According to SevenNet-0 (machine-learned potential), Sr$_{3}$AlPO$_{3}$ [P6$_{3}$/mmc, no. 194] (remark: without LO-TO splitting) has a highest Γ-point phonon frequency of 889 cm⁻¹.

At the PBEsol level, ZrSi$_{2}$ (zirconium disilicide) [P6$_{4}$22, no. 181] shows an average volume per atom of 16.3 Å3/atom. As measured, ZrSi2 (Cmcm) has a volume of 16.71 Å³/atom (diffraction).

At the PBEsol level, Bi$_{4}$O$_{7}$ [P-1, no. 2] shows a formation energy per atom of -1.17 eV per atom.

At the PBEsol level, Sc$_{3}$Ir$_{2}$Ga [P4/mmm, no. 123] shows a direction-averaged Drude plasma frequency of 3.311 eV, a Drude plasma energy ħω_p along the c axis of 3.707 eV, a ρ × λ (directional average) of 20.62 10⁻¹⁶ Ω m² and a product of resistivity and electron mean free path along the c direction of 18.53 10⁻¹⁶ Ω m².

At the r2SCAN level, Cs2OsO2F4 [C2/m] shows a lowest zone-center optical phonon frequency (negative if imaginary) of 56.93 cm⁻¹, a mean high-frequency relative permittivity of 2.613 and a static refractive index n(0) averaged over directions of 1.617.

At the SevenNet-l3i5 (machine-learned potential) level, Mg$_{2}$TaAlB$_{8}$ [P6/mmm, no. 191] shows a polycrystalline shear modulus in the Voigt-Reuss-Hill approximation of 58.00 GPa, a Hill Young's modulus E$_{H}$ of 154.5 GPa, a second-order elastic constant C$_{11}$ of 400.2 GPa, a second-order elastic constant C$_{12}$ of 87.98 GPa, a second-order elastic constant C$_{13}$ of 35.04 GPa and a second-order elastic constant C$_{33}$ of 290.4 GPa.

According to rVV10, NbSnS$_{2}$Se$_{2}$ [P-3m1, no. 164] (-1.2% biaxial strain in the (0001) plane) has a lowest zone-center optical phonon frequency (negative if imaginary) of 29.72 cm⁻¹.

At the GW (G₀W₀@r2SCAN) level, Be$_{3}$Cd$_{2}$Zn$_{2}$Se$_{7}$ [R3m, no. 160] shows a calculated smallest direct gap of 2.382 eV.

According to OFR2, the indium gallium aluminum nitride InGaAl2N4 [P-42m] has an average volume per atom of 11.9 Å3/atom.

At the MACE-MPA-0+D3(BJ) (machine-learned potential) level, Lu$_{2}$ScBiO$_{6}$ [R3, no. 146] shows an average volume per atom of 13.7 Å3/atom.

According to PET-OMAD-S+D3(BJ) (machine-learned potential), AlSiCN [P3m1, no. 156] (+1.5% biaxial strain in the (11-20) plane) has a lattice thermal conductivity at room temperature, averaged over x, y and z of 253.4 W m-1 K-1, a 300 K lattice thermal conductivity (LTC) transverse to the c axis of 284.4 W m-1 K-1, a lattice thermal conductivity in the c direction at room temperature of 191.6 W m-1 K-1 and an average κ$_{L}$ at room temperature (isotopically pure) of 261.4 W m-1 K-1.

At the vdW-DF2 level, PbSb$_{2}$O$_{6}$ (lead metaantimonate) [C2/m, no. 12] shows an average volume per atom of 16.5 Å3/atom. In experiments on PbSb2O6 (P-31m), the volume is 14.49 Å³/atom (diffraction).